Simulation summary

With DFT-LDA, we obtain for GePb<sub>3</sub>C<sub>3</sub>Sn [Pmm2] a volume of 19.1 Å³ per atom.
With DFT-LDA, we obtain for ordered Sn<sub>0.5</sub>Si<sub>0.5</sub>C [P-4m2] a volume of 12.6 Å³ per atom.
Calculations on cerussite (lead carbonate) [Pnma] with MACE-MPA-0 (machine-learned potential) yield a volume of 14.4 Å³ per atom. In the lab, it shows a volume of 13.50 Å³/atom (diffraction).
Calculations on ordered Cd<sub>0.2</sub>Zn<sub>0.8</sub>Se [I-4m2] with DFT-LDA yield a volume of 22.7 Å³ per atom.
Calculations on Ni<sub>2</sub>MnGa [I4/mmm] with MACE-MPA-0 (machine-learned potential) yield a volume of 12.2 Å³ per atom.
Calculations on rocksalt gadolinium mononitride with GGA-PBE yield a volume of 15.5 Å³ per atom. When GdN (Fm-3m) is measured, the volume is 15.62 Å³/atom (diffraction).
With GGA-PBE, we obtain for GaAl<sub>3</sub>B<sub>2</sub>P<sub>6</sub> [Cm] a volume of 17.5 Å³ per atom.
Calculations on ordered Ge<sub>0.5</sub>Sn<sub>0.5</sub>O<sub>2</sub> [P2<sub>1</sub>/c] with rigid-ion Morse (force field) yield a volume of 10.6 Å³ per atom.
Calculations on ordered HgS<sub>0.5</sub>Se<sub>0.5</sub> [Cm] with Stillinger-Weber (force field) yield a volume of 26.6 Å³ per atom.
With PET-MAD-S 1.6 (machine-learned potential), we obtain for GeSi3C4 [R3m] a volume of 10.7 Å³ per atom.
Calculations on La<sub>3</sub>ScGe<sub>3</sub> [P-6m2] with GGA-PBE yield a volume of 28.9 Å³ per atom.
Calculations on Sc<sub>3</sub>InGaN<sub>5</sub> [Cm] with SevenNet-0 (machine-learned potential) yield a volume of 11.5 Å³ per atom.
Calculations on Zr2CN [R-3m] with GGA-PBEsol yield a volume of 12.3 Å³ per atom.
Calculations on B<sub>4</sub>AsPSb<sub>2</sub> [P-42m] with GGA-PBEsol yield a volume of 15.1 Å³ per atom.
With spline MEAM (force field), we obtain for tungsten a volume of 16.2 Å³ per atom. Experiment gives it a volume of 15.85 Å³/atom (298 K, diffraction).
Calculations on MnP-type platinum monogermanide [Pnma] with GGA-PBE yield a volume of 16.8 Å³ per atom. In experiments on PtGe (Pnma), the volume is 16.08 Å³/atom (diffraction).
With GGA-PBEsol, we obtain for Li<sub>2</sub>AlGaO<sub>4</sub> [Pc] a volume of 10.4 Å³ per atom.
Calculations on WSiC<sub>2</sub> [P3m1] with MACE-MPA-0 (machine-learned potential) yield a volume of 11.6 Å³ per atom.
Calculations on PdCuSi<sub>3</sub>Ge [R3m] with PET-OMat-S (machine-learned potential) yield a volume of 16.2 Å³ per atom.
Calculations on CrSiTe3 [R-3] with rev-vdW-DF2 yield a volume of 27.4 Å³ per atom.
With GGA-PBEsol, we obtain for Mg<sub>4</sub>Ni<sub>3</sub> [C2/m] a volume of 15.8 Å³ per atom.
Calculations on LiScSe<sub>2</sub> [R3m] with PET-OMat-S+D3(BJ) (machine-learned potential) yield a volume of 25.3 Å³ per atom.
With PBE+D3, we obtain for InSn<sub>3</sub> [Fm-3m] (remark: doubtful: the k-mesh, or the interpolation on it, may be too coarse) a volume of 27.9 Å³ per atom.
With GGA-PBEsol, we obtain for Sc<sub>3</sub>Cd<sub>2</sub>AgSn<sub>3</sub> [Amm2] a volume of 21.8 Å³ per atom.